Calculated properties

[GGA-PBEsol] K₂PtS₂ (Immm, orthorhombic): atomic volume = 23.4 Å³ per atom; vs experiment: volume = 23.82 Å³/atom (diffraction)
[r²SCAN+D4] beryllium oxide (Pm-3n, cubic), at 10 GPa: atomic volume = 7.9 Å³ per atom; vs experiment: BeO (P63mc) at ambient pressure: volume = 6.90 Å³/atom (diffraction)
[MS-B86bl] Zr₂NbTiSi₄ (Pm, monoclinic): atomic volume = 16.4 Å³ per atom
[MACE-MPA-0 (machine-learned potential)] ZnB₂SiO₆ (R-3, rhombohedral) (remark: without LO-TO splitting): highest-frequency Γ mode without LO–TO splitting = 1207 1/cm
[MACE-MPA-0 (machine-learned potential)] Mg3Hf2TiIr3Al3 (Imm2), +1.5% biaxial strain in the (001) plane: atomic volume = 16.3 Å³ per atom
[GGA-PBEsol] La₃AuIn₂ (P4/mmm, tetragonal): elastic constant C33 = 74.34 GPa, elastic constant C44 = 29.50 GPa, directionally averaged bare plasma frequency = 3.848 eV, ħω_p,ab = 3.670 eV, Drude plasma energy ħω_p along the c axis = 4.181 eV, mean ρ0 × λ over crystal directions = 15.91 10⁻¹⁶ Ω m²
[HISS] TaPd₂ (Immm, orthorhombic): frequency of the lowest Γ-point optical mode (negative values denote imaginary frequencies) = 125.7 1/cm
[r²SCAN] SnCd₄Se₅ (I-4, tetragonal): low-frequency dielectric constant = 12.1